LaYScAlO6 in R3 (+0.8% biaxial strain in the (10-10) plane) was studied in PBE, where its cell volume per atom equals 12 Å^3/atom.
Li4BN2Cl in P4/mmm, No. 123 was studied in PET-OMat-S (machine-learned potential), where its cell volume per atom equals 17 Å^3/atom.
As measured, FeS2 (Pa-3) has a volume of 13.25 Å³/atom (295 K, diffraction). Within MACE-MPA-0 (machine-learned potential), pyrite iron disulfide in Pa-3, No. 205 is found to have a cell volume per atom of 13 Å^3/atom.
GaAl2Sb3 in P3m1, No. 156 was studied in PBEsol, where its cell volume per atom equals 29 Å^3/atom.
In experiments on InP (F-43m), the volume is 25.41 Å³/atom (diffraction). Within r²SCAN, zinc-blende indium phosphide is found to have a cell volume per atom of 26 Å^3/atom.
monoclinic GaAlO3 in C2/m, No. 12 was studied in MACE-MPA-0+D3(BJ) (machine-learned potential), where its cell volume per atom equals 10 Å^3/atom.
Within rigid-ion Morse (force field), MgCoTi2O6 in R3, No. 146 is found to have a cell volume per atom of 11 Å^3/atom.
Within PBEsol, Pb4Te3Se in Pm-3m, No. 221 (uniaxial strain ∥ [110]: -2%) is found to have a cell volume per atom of 32 Å^3/atom.
Within LDA, TaVS5 in Pm, No. 6 (pressurized to 6 GPa) is found to have a cell volume per atom of 17 Å^3/atom.
Within PBEsol, Ge3N4 in I-43d is found to have a cell volume per atom of 11 Å^3/atom.
In experiments on Cd (P63/mmc), the volume is 21.59 Å³/atom (diffraction). Within LDA, hcp Cd in P63/mmc is found to have a cell volume per atom of 20 Å^3/atom.
As measured, ZnO (P63mc) has a volume of 11.90 Å³/atom (293 K, diffraction). Within LDA, wurtzite zinc oxide is found to have a cell volume per atom of 11 Å^3/atom.
V6As5P in P-62m, No. 189 was studied in PBEsol, where its cell volume per atom equals 14 Å^3/atom.
TaNbTiN3 in P-62m, No. 189 was studied in PET-OMat-S (machine-learned potential), where its cell volume per atom equals 11 Å^3/atom.
Si4C3Ge in P-43m, No. 215 was studied in PBE+D3(BJ), where its cell volume per atom equals 13 Å^3/atom.
Ba2SrTi3O9 in Cmmm, No. 65 (ε_biax = -1% in the (001) plane) was studied in MACE-MPA-0 (machine-learned potential), where its cell volume per atom equals 13 Å^3/atom.
InGaPSb in R3m, No. 160 (ε_biax = -1% in the (0001) plane) was studied in PBEsol, where its cell volume per atom equals 27 Å^3/atom.
Within r²SCAN, Ge2SiC in P-4m2 (+1% biaxial strain in the (100) plane) is found to have a cell volume per atom of 17 Å^3/atom.
SnSi4C5 in I-4m2 (-0.75% biaxial strain in the (100) plane) was studied in PBE, where its cell volume per atom equals 11 Å^3/atom.
Within PBE, Ca2NdIn in Fm-3m, No. 225 is found to have a cell volume per atom of 33 Å^3/atom.
Within PET-OMAD-S (machine-learned potential), PtCu5Al2 in R-3m, No. 166 (pressurized to 6 GPa) is found to have a cell volume per atom of 12 Å^3/atom.
Measurements on CaTiO3 (Pnma) find a volume of 11.17 Å³/atom (298 K, diffraction). calcium titanate in R3m, No. 160 was studied in SevenNet-l3i5 (machine-learned potential), where its cell volume per atom equals 12 Å^3/atom.
Within PBEsol, BiAlPAs in P3m1, No. 156 is found to have a cell volume per atom of 27 Å^3/atom.
Within rigid-ion Morse (force field), MgGe2O5 in P-1 is found to have a cell volume per atom of 11 Å^3/atom.